Simulation summary

When YbCoGa5 (space group P4/mmm) is calculated with r2SCAN, the formation enthalpy is -0.42 eV atom⁻¹.

When Na3ScF6 (space group Fm-3m) is calculated with r2SCAN+rVV10, the formation enthalpy is -3.42 eV atom⁻¹.

Experiment gives Ba(N3)2 (P21/m) a formation enthalpy of -5.3 kcal/mol. We ran r2SCAN on Ba(N3)2 (space group C2/m) and found that its formation enthalpy is -0.20 eV atom⁻¹.

Experimentally, H2MoO4 (white, P-1) has a formation enthalpy of -250 kcal/mol (298 K). When MoO3·H2O (space group P21/c) is calculated with r2SCAN+rVV10, the formation enthalpy is -1.65 eV atom⁻¹.

When LuYO2Te (space group P4/nmm) is calculated with r2SCAN, the formation enthalpy is -3.20 eV atom⁻¹.

We ran r2SCAN on RbGeBr3 (space group R3c) and found that its formation enthalpy is -1.18 eV atom⁻¹.

We ran r2SCAN+D4 on NbHS2 (space group P63/mmc) and found that its formation enthalpy is -1.00 eV atom⁻¹.

When MoSi (space group Pm-3m) is calculated with r2SCAN, the formation enthalpy is -0.04 eV atom⁻¹.

We ran r2SCAN on KPt3(CN)7 (space group C2) and found that its formation enthalpy is 0.07 eV atom⁻¹.

When RbHg2 (space group Imma) is calculated with r2SCAN, the formation enthalpy is -0.29 eV atom⁻¹.

When SrMgGe (space group Pnma) is calculated with r2SCAN, the formation enthalpy is -0.63 eV atom⁻¹.

We ran r2SCAN on Sc2PtCd (space group Fm-3m) and found that its formation enthalpy is -0.79 eV atom⁻¹.

In the lab, NaCrO2 (R-3m) shows a formation enthalpy of -875.3 kJ/mol (298 K). When O3-NaCrO2 (space group R-3m) is calculated with r2SCAN+U, the formation enthalpy is -2.27 eV atom⁻¹.

When GeOs2AsS2 (space group Cm) is calculated with r2SCAN, the formation enthalpy is -0.33 eV atom⁻¹.

Measurements on HfO2 (P21/c) find a formation enthalpy of -1117 kJ/mol (298 K). When ferroelectric orthorhombic HfO2 is calculated with HSE06, the formation enthalpy is -3.61 eV atom⁻¹.

We ran r2SCAN on Nb6GeAs (space group Pm-3) and found that its formation enthalpy is -0.39 eV atom⁻¹.